When InGaNSb (Pmm2) is calculated with MACE-MPA-0 (machine-learned potential) (remark: doubtful: it relaxed to a cell whose proportions differ from the given one's by over 8%), the atomic volume is 22 Å^3/atom.
When Sc2Ge2Te5 (P-3m1) is calculated with rev-vdW-DF2, the atomic volume is 29 Å^3/atom.
We ran DFT-PBEsol on Zn2SSe (R3m) and found that its atomic volume is 21 Å^3/atom.
We ran SevenNet-l3i5 (machine-learned potential) on TiMo3 (Cmmm) and found that its atomic volume is 16 Å^3/atom.
We ran rev-vdW-DF2 on copper chloride (CuCl2) (Pnnm) and found that its atomic volume is 23 Å^3/atom. In experiments on CuCl2 (C2/m), the volume is 21.92 Å³/atom (diffraction).
We ran DFT (r2SCAN) on intermetallic YPb3 (Pm-3m) and found that its atomic volume is 29 Å^3/atom. Experimentally, it has a volume of 28.05 Å³/atom (diffraction).
We ran optB88-vdW on SnGeS2Te2 (Pm) and found that its atomic volume is 30 Å^3/atom.
We ran DFT-PBEsol on indium aluminum nitride (In7AlN8) (Cm) and found that its atomic volume is 15 Å^3/atom.
When GeSi3C3Sn (Pm) is calculated with DFT-PBE, the atomic volume is 14 Å^3/atom.
We ran DFT-PBE on iridium platinum germanide (IrPtGe2) (Pmc21) and found that its atomic volume is 16 Å^3/atom.
We ran DFT-PBE on Mg3ZnO4 (P-6m2) and found that its atomic volume is 11 Å^3/atom.
When Sn3PbGe4Si4 (Cm) (+0.5% [010] uniaxial strain) is calculated with GFN1-xTB (tight binding), the atomic volume is 27 Å^3/atom.
We ran CHGNet 0.3.0 (machine-learned potential) on barium strontium titanium oxide (BaSrTi2O6) (Fm-3m) and found that its atomic volume is 13 Å^3/atom.
We ran MACE-MPA-0 (machine-learned potential) on hafnium tantalum nitride (HfTa5N6) (P-6m2) and found that its atomic volume is 11 Å^3/atom.
When intermetallic Li6In5Al (P3m1) (10 GPa) is calculated with PET-OMAD-S (machine-learned potential), the atomic volume is 16 Å^3/atom.
We ran PBE+D3(BJ) on Ga2TeSe (P-3m1) (+2% biaxial strain in the (0001) plane) and found that its atomic volume is 28 Å^3/atom.
When intermetallic NbMoCo (Ima2) is calculated with DFT (LDA), the atomic volume is 14 Å^3/atom.
We ran DFT (r2SCAN) on Y3Sc4N7 (C2/m) (C2/m order with 48% unlike pairs) and found that its atomic volume is 13 Å^3/atom.
We ran PET-OMAD-S (machine-learned potential) on yttrium scandium aluminum nitride (Y2ScAlN4) (P4mm) and found that its atomic volume is 12 Å^3/atom.
When cobalt nickel silicide (CoNi3Si8) (Pmmm) (10 GPa) is calculated with DFT (LDA), the atomic volume is 12 Å^3/atom.
We ran SevenNet-0 (machine-learned potential) on LiNi6In3Sb3 (P-6m2) and found that its atomic volume is 17 Å^3/atom.
When intermetallic Al2Au (I4/mcm) (9 GPa) is calculated with DFT-PBEsol, the atomic volume is 16 Å^3/atom. Measurements on Al2Au (Fm-3m) at ambient pressure find a volume of 18.00 Å³/atom (diffraction).
We ran Stillinger-Weber (force field) on Zn8S7Se (P3m1) (5 GPa) and found that its atomic volume is 19 Å^3/atom.
We ran DFT (LDA) on magnesium sulfide (MgS) (P63mc) (-0.75% (11-20) biaxial strain) and found that its atomic volume is 22 Å^3/atom. Measurements on unstrained MgS (Fm-3m) find a volume of 17.61 Å³/atom (diffraction).